LiRh (P-6m2): calculated and measured properties

### Band gap
| source | value | notes |
|---|---|---|
| PBEsol+DMFT | 0.00 eV | calculated |
| DFT (PBE) | 0.00 eV | calculated |
| PBEsol+SOC | 0.00 eV | calculated |
| r2SCAN meta-GGA | 0.00 eV | calculated |
| DFT-LDA | 0.00 eV | calculated |
| r²SCAN+rVV10 | 0.00 eV | calculated |
| HSE06 hybrid DFT | 0.00 eV | calculated |
| r²SCAN+SOC | 0.00 eV | calculated |
| HISS | 0.00 eV | calculated |
| PBE+rVV10L | 0.00 eV | calculated |
| DFT (PBEsol) | 0.00 eV | calculated |
| lab | 0 eV | a metal, no gap |

### Lattice constant c
| source | value | notes |
|---|---|---|
| DFT (PBE) | 4.354 Å | calculated |
| DFT (PBEsol) | 4.355 Å | calculated |
| lab | 4.359 Å | LiRh type |
| lab | 4.357 Å | WC type |

### Lattice constant a
| source | value | notes |
|---|---|---|
| DFT (PBE) | 2.665 Å | calculated |
| DFT (PBEsol) | 2.636 Å | calculated |
| r2SCAN meta-GGA | 2.644 Å | calculated |
| lab | 2.649 Å | LiRh type |